First-principles data

Pb$_{2}$LaCu$_{3}$O$_{7}$(1 0 2) surface [Pmmm, no. 47] | r²SCAN (remark: perhaps lowered by a distortion) | surface energy: 0.54 J/m^2
Ca$_{2}$CuTaO$_{6}$ [P2$_{1}$/c, no. 14] | an independent-particle absorption spectrum (r2SCAN+U) | photovoltaic efficiency limit for an absorber thickness of 100 nm: 28.8 %
BePdSe2 [P-4m2] | r²SCAN | B$_{0}$: 85 GPa
Li$_{2}$Mg$_{2}$S$_{3}$ [Imm2, no. 44] | HSE06+D3 | atomic volume: 18.9 Å^3/atom
SO$_{2}$ (sulfur dioxide) [Aea2, no. 41] | HSE | theoretical VBM–CBM gap: 4.10 eV
KNbO$_{2}$(0001) surface [P6$_{3}$/mmc, no. 194] | r²SCAN | surface energy: 0.52 J/m^2
NiP [Pbca] | r²SCAN | B$_{0}$: 163 GPa
Ca$_{11}$Bi$_{2}$O$_{11}$ [C2/m, no. 12] | rev-vdW-DF2 | atomic volume: 15.6 Å^3/atom
MgCd$_{3}$Si$_{4}$P$_{8}$ [Cc, no. 9] | HSEsol (remark: without LO-TO splitting) | highest optical phonon frequency at Γ: 518 cm^-1
NaSrAlTiO5 [C2] | r²SCAN | B$_{0}$: 111 GPa
Sc$_{2}$CdC [P4/nmm, no. 129] | GGA-PBEsol | atomic volume: 17.0 Å^3/atom
Be$_{2}$AsN$_{3}$ [Imm2, no. 44], temperature: 300 | r²SCAN | κ$_{L}$ along the highest-κ direction at 300 K (r2SCAN, BTE): 197.13 W/(m K) | κ$_{L}$ (avg., isotopically pure, 300 K, r2SCAN-BTE): 123.93 W/(m K) | relative weight of four-phonon processes in the scattering of heat-conducting phonons at 300 K (r2SCAN Boltzmann transport): 2.0 % | MFP below which phonons contribute 50% of κ$_{lat}$ at 300 K (r²SCAN, BTE): 167.9 nm | κ$_{L}$ along a at 300 K (BTE, r2SCAN): 197.13 W/(m K) | BTE-calculated b-direction phonon thermal conductivity κ$_{ph}$ at 300 K in r2SCAN: 88.08 W/(m K)
Li$_{2}$Ge$_{2}$S$_{5}$ [Pmm2, no. 25] | r2SCAN+rVV10 | density ρ: 2.82 g/cm^3 | energy relative to competing phases: 24 meV/atom | cohesive energy (E$_{coh}$): 3.77 eV/atom
Ba$_{3}$BiN(10-10) surface [P6$_{3}$/mmc, no. 194] | r²SCAN | ionisation energy: 3.24 eV
BaCaGa4 [P6/mmm], (10-13) surface | r²SCAN (remark: perhaps lowered by a distortion) | surface energy: 0.78 J/m^2
betaII-lithium orthovanadate | r2SCAN+rVV10 | magnetization M: 0.00 μB per atom
Nd2CuO4 [Cmce] | r2SCAN+U with the gap of HSE06, with independent particles | extinction coefficient k of the film at 193 nm: 0.17 | film RI at 193 nm: 2.45
Ti5VC3N3 [C2/m] | r²SCAN | atomic volume: 9.6 Å^3/atom
FeScAl(PO$_{4}$)$_{3}$ [R3c, no. 161] | r2SCAN+U | magnetization M: 0.00 μB per atom
K$_{11}$Bi$_{5}$O$_{11}$ [Cm, no. 8] | r2SCAN+rVV10 | magnetization M: 0.00 μB per atom
BeGe$_{4}$O$_{9}$ [P6$_{3}$, no. 173] | HSE | theoretical E$_{g}$ (direct): 3.97 eV | theoretical band gap including spin-orbit coupling: 3.97 eV | density ρ: 6.08 g/cm^3 | energy relative to competing phases: 147 meV/atom
TlGaAlI3 [P21/m] | HSE | theoretical VBM–CBM gap: 1.45 eV
NaCuO [I4/mmm, no. 139] | r2SCAN+U | atomic volume: 14.9 Å^3/atom; vs experimental value: volume 15.27 Å³/atom (diffraction)
Pt$_{2}$AlSi$_{3}$(1 0 0) surface [P-4m2, no. 115] | r²SCAN | surface energy: 1.33 J/m^2